Calculated properties

ZnSc4 (I4/mmm); DFT-PBEsol; single-crystal elastic constant C33 84.47 GPa; single-crystal elastic constant C44 46.09 GPa; ν_H 0.269; polycrystalline longitudinal elastic wave velocity v_l 5.284 km s⁻¹; isotropic aggregate V_S 2.971 km s⁻¹; Debye temperature Θ_D from the average sound velocity 353.5 K
HgDy (Pm-3m), (110) surface, film 7.8 angstroms in thickness; MACE-MPA-0 (machine-learned potential); E_surf 0.79 J/m^2
RhInBr6 (C2), 2D sheet, 1L nanosheet; rev-vdW-DF2; directional harmonic mean hole mass ⟨1/m_h*⟩⁻¹ 5.159 m_0
SnAlZn2Ba (I4mm); DFT-PBEsol; wavenumber of the lowest-lying optical phonon at the Brillouin zone centre (negative if imaginary) 41.60 cm-1
BeO (P42/mnm); DFT-r2SCAN; a-axis lattice constant 4.612 Å; c 2.686 Å; vs measured: a = 4.75, c = 2.74 Å (β, high-temperature phase, prepared at 2100 C, X-ray diffraction)
double perovskite OsNiBa2O6, lanthanum replacing barium (LaBa), substitution level 1/8; vdW-DF-cx (remark: doubtful: it includes the strain energy of another functional's geometry); substitutional energy -1.49 eV
La2TiRh4Si3 (C222), Pb substituting for Si (4-fold site), 1 in 9; DFT (LDA); density of states within about 0.4 eV of the Fermi energy 0.709 states/eV per atom
MoMgCaBaO6 (F-43m); PET-MAD-S 1.6 (machine-learned potential) (remark: doubtful: the cell and its end members may not have kept one structure); E_mix (ref. Ba2MgMoO6 and Ca2MgMoO6, both Fm-3m) 19.49 meV/atom
Sn4ZnRu (I4/mcm); r2SCAN+SOC (remark: doubtful); density of states within about 0.4 eV of the Fermi energy 0.271 states/eV per atom
NbCu2KSe4 (Pm), antimony replacing selenium (SbSe) (next to 1 Cu and 1 Nb), substitution level 1/16; DFT-PBEsol (remark: doubtful); substitutional energy 2.31 eV
Ti2Mo2Se7Te (Pm); r2SCAN+rVV10; ΔE_f -0.81 eV per atom
Ba3AgAu3In2 (Cm); DFT-PBEsol; V/N 28.2 Å³/atom
PbRu2O6 (P-31m), (11-20) surface, 10.5 Å film; PBEsol+DMFT; largest long-lived d-shell local moment in the paramagnetic state 0.746 μ_B; largest instantaneous d-shell moment m_inst 1.756 μ_B; QP mass enhancement 1.676
BiNiLa (F-43m); sX-LDA (remark: doubtful: the gap is so narrow that the bands may be crossed or inverted); theoretical bandgap 0.04 eV
Hf2Ir2CoNiGa2 (P-4m2); PBEsol+DMFT; theoretical bandgap 0.00 eV
Ga3ZnAu4Y2 (C222), palladium replacing gold (PdAu) (site 2 of 3), substitution level 1/12; DFT-r2SCAN; substitutional energy -0.52 eV
CdC4N2H4Cl2 (C2/m), (100) surface, film 17.3 angstroms in thickness; r2SCAN+SOC; ionization potential (IP) 6.74 eV
α-CdP2, cobalt replacing phosphorus (CoP) (site 2 of 2), substitution level 1/16; r2SCAN0; theoretical maximum bandgap in the neighbourhood of the Fermi energy 2.219 eV; theoretical HOMO-LUMO gap 2.219 eV; vs measured: undoped CdP2 (P43212): band gap = 2.02 eV (single crystal, 293 K)
LaCs3I6 (P42/m); r2SCANh; theoretical maximum bandgap in the neighbourhood of the Fermi energy 4.431 eV; theoretical HOMO-LUMO gap 4.431 eV
ReRb2I6 (Fm-3m), (111) surface, film 6.5 angstroms in thickness; DFT-r2SCAN (remark: not the ground state); conduction band minimum below the vacuum level 4.17 eV
AlFe4Hf5 (P4/mmm), (110) surface, film 8.8 angstroms in thickness; DFT-r2SCAN; total magnetic moment per atom 0.32 μ_B/atom
A15 V3Sb, tin replacing antimony (Sn(Sb)), substitution level 1/8; DFT-HSE06; density of states within about 0.4 eV of the Fermi energy 0.405 states/eV per atom
Sn2Cd3MgO8 (Pm), neutral interstitial oxygen (O(i)), cell size N_atoms = 56; M06-SX; theoretical maximum bandgap in the neighbourhood of the Fermi energy 2.833 eV; theoretical HOMO-LUMO gap 2.833 eV
GaZn3Nb2 (R-3m), neutral gallium antisite on the niobium site (GaNb), cell size N_atoms = 24; DFT-r2SCAN; density of states within about 0.4 eV of the Fermi energy 0.420 states/eV per atom
ZnNiBe6 (R-3m), gallium replacing beryllium (GaBe) (next to 10 Be, 1 Ni and 3 Zn), substitution level 1/24; DFT (LDA) (remark: doubtful: it includes the strain energy of another functional's geometry); substitutional energy 0.84 eV
PdSc6Si2 (P-62m); DFT-r2SCAN; a-axis lattice constant 7.342 Å; c 3.950 Å; volumetric mass density 3.893 g/cm^3; average nearest-neighbor distance ⟨d_NN⟩ 2.824 Å; shortest interatomic distance 2.750 Å
Ta3TeI7 (P63mc), bromine replacing iodine (BrI) (site 2 of 3), substitution level 1/28; MACE-MPA-0+D3(BJ) (machine-learned potential); substitutional energy -0.47 eV
W4Ta5 (I4/mmm), (110) surface, film 20.5 angstroms in thickness; HISS (remark: doubtful: it includes the strain energy of another functional's geometry); E_surf 3.21 J/m^2
AlGa6P2As5 (Cm), zinc replacing gallium (ZnGa) (site 6 of 6), substitution level 1/12; DFT-r2SCAN; a-axis lattice constant 17.37 Å; cell length b 3.933 Å; c 9.720 Å; average distance from the impurity site to the 4 nearest atoms 2.432 Å; relative change in volume per atom -0.190 %
NiNb2 (I4/mcm), (100) surface, film 6.2 angstroms in thickness; DFT-r2SCAN; work function Φ 3.50 eV
Al2Ga3P3Sb2 (Cm), neutral phosphorus antisite on the aluminum site (PAl), cell size N_atoms = 30; PBE0; theoretical maximum bandgap in the neighbourhood of the Fermi energy 1.258 eV; theoretical HOMO-LUMO gap 1.258 eV
Mo2La2O7 (I41/amd), chlorine replacing oxygen (ClO) (next to 2 Mo), substitution level 1/28; DFT-HSE06; net spin magnetic moment per cell 17 μ_B; largest local magnetic moment (spin contribution) 1.508 μ_B